Calculated properties

| Compound | Symmetry | System | Theory | Remark | Result | experimental value |
|---|---|---|---|---|---|---|
| (010)-oriented Al$_2$GeO$_7$Si surface | Cm, #8 | 7.8-Å-thick slab | SevenNet-l3i5+D3(BJ) (machine-learned potential) | - | surface energy 1.76 J/m² | - |
| (11-20)-oriented CdSe$_2$Zn surface | P3m1, #156 | 8.4-Å-thick slab | PBE | - | surface energy 0.20 J/m² | - |
| KNaNbO$_6$Ta | Pmmm, #47 | - | optB86b-vdW | doubtful: it includes the strain energy of another functional's geometry | energy of formation -2.80 eV per atom | - |
| InAlP2 | P-4m2 | neutral In vacancy, under -1% of biaxial strain in the (001) plane, 32-atom cell, from the pure elements | PBEsol | - | defect formation energy 4.00 eV | - |
| (100)-oriented NbO$_4$Ti surface | Cmmm, #65 | 13.2-Å-thick slab | PBEsol | - | work function 4.80 eV | - |
| RhCoNi3 | Imm2 | - | PBEsol | - | net moment 0.90 μB per atom | - |
| MgCu2-type Al$_2$Ce | - | neutral Al-on-Ce antisite ($\mathrm{Al_{Ce}}$), 24 atoms per supercell | PBEsol | - | net spin moment of the cell 3.413 μB; largest spin moment on one atom 0.429 μB | - |
| wurtzite MgTe | P63mc | Bi substituting for Mg, 1 in 18 | PBE | - | lattice constant a 4.637 Å; lattice constant c 7.553 Å; mean distance from the doped site to its 4 nearest neighbours 3.162 Å; change in volume per atom 1.990 % | - |
| cuprite (Cu$_2$O) | - | Co substituting for Cu ($\mathrm{Co_{Cu}}$), 1 of 16 replaced | PBE | - | computed widest gap near the Fermi level 0.237 eV; computed gap between filled and empty levels 0.237 eV | undoped Cu2O (cuprite, Pn-3m): band gap = 2.17 eV |
| (010)-oriented Mg$_4$Se$_3$Te surface | Cm, #8 | 10.7-Å-thick slab | LDA | - | ionization potential 6.07 eV | - |
| C$_3$GeSi$_4$ | P-43m, #215 | - | RPBE | doubtful | density of states within about 0.4 eV of the Fermi level 0.097 states/eV per atom | - |
| (10-10)-oriented hcp Hf surface | - | 11.0-Å-thick slab | PBE | - | density of states within about 0.2 eV of the Fermi level 1.267 states/eV per atom | - |